With DFT-PBEsol, we obtain for lithium sodium copper selenide (LiNa2CuSe2) (P-6m2, #187) (-1% biaxial strain in the (0001) plane) (remark: without LO-TO splitting) a highest phonon wavenumber at q = 0 (without LO–TO splitting) of 477 cm⁻¹.
Calculations on a sheet of C (+1% uniaxial strain in its plane, at right angles to a shortest lattice vector) with PET-MAD-S 1.6 (machine-learned potential) (remark: without LO-TO splitting) yield a highest phonon wavenumber at q = 0 (without LO–TO splitting) of 1371 cm⁻¹.
Calculations on lead magnesium oxide (Pb3MgO4) (P4/mmm, #123) with SevenNet-0 (machine-learned potential) (remark: without LO-TO splitting) yield a highest phonon wavenumber at q = 0 (without LO–TO splitting) of 610 cm⁻¹.
Calculations on B2 NiAl (Pm-3m) with DFT-PBEsol (remark: without LO-TO splitting) yield a highest phonon wavenumber at q = 0 (without LO–TO splitting) of 303 cm⁻¹.
With Stillinger-Weber (force field), we obtain for Cd6 S1 Te6 Zn1 (Cm, #8) (remark: without LO-TO splitting) a highest phonon wavenumber at q = 0 (without LO–TO splitting) of 344 cm⁻¹.
Calculations on B1 N1 (Fmm2, #42) with DFT (LDA) (remark: without LO-TO splitting) yield a highest phonon wavenumber at q = 0 (without LO–TO splitting) of 1395 cm⁻¹. Experimentally, B1 N1 (hexagonal, AA' stacking, P63/mmc) has a highest zone-centre phonon of 1367 cm⁻¹ (infrared spectroscopy).
Calculations on Li3AsTe4 (I-42m) with PET-OMAD-S (machine-learned potential) (remark: without LO-TO splitting) yield a highest phonon wavenumber at q = 0 (without LO–TO splitting) of 389 cm⁻¹.
Calculations on Mo1 Se2 Te2 W1 (P3m1, #156) (+2.25% biaxial strain in the (0001) plane, other dimensions held) with rVV10 (remark: without LO-TO splitting) yield a highest phonon wavenumber at q = 0 (without LO–TO splitting) of 307 cm⁻¹.
With PET-OMAD-S+D3(BJ) (machine-learned potential), we obtain for Sc5In2GaN8 (Cm) (remark: without LO-TO splitting) a highest phonon wavenumber at q = 0 (without LO–TO splitting) of 665 cm⁻¹.
With PET-OMat-S (machine-learned potential), we obtain for CdHgSTe (P3m1) (+2% biaxial strain in the (0001) plane) (remark: without LO-TO splitting) a highest phonon wavenumber at q = 0 (without LO–TO splitting) of 238 cm⁻¹.
With PET-OMat-S (machine-learned potential), we obtain for La1 O6 Rb1 Sr1 W1 (F-43m, #216) (remark: without LO-TO splitting) a highest phonon wavenumber at q = 0 (without LO–TO splitting) of 825 cm⁻¹.
With PET-OMat-S (machine-learned potential), we obtain for CsCl-type LiAg (Pm-3m) (remark: without LO-TO splitting) a highest phonon wavenumber at q = 0 (without LO–TO splitting) of 307 cm⁻¹.
With MACE-MPA-0 (machine-learned potential), we obtain for yttrium scandium gallium oxide (YScGa2O6) (P21/c, #14) (remark: without LO-TO splitting) a highest phonon wavenumber at q = 0 (without LO–TO splitting) of 666 cm⁻¹.
With PET-MAD-S 1.6 (machine-learned potential), we obtain for a 2D sheet of Ga2 Se1 Te2 (on the lattice of Sb2SeTe2) (remark: without LO-TO splitting) a highest phonon wavenumber at q = 0 (without LO–TO splitting) of 177 cm⁻¹.
Calculations on C1 N1 V2 (P4/mmm, #123) with DFT-r2SCAN (remark: without LO-TO splitting) yield a highest phonon wavenumber at q = 0 (without LO–TO splitting) of 610 cm⁻¹.
Calculations on rubidium platinum sulfide (Rb2PtS2) (Immm, #71) (-3.6% uniaxial strain along [100]) with DFT-PBE (remark: without LO-TO splitting) yield a highest phonon wavenumber at q = 0 (without LO–TO splitting) of 337 cm⁻¹.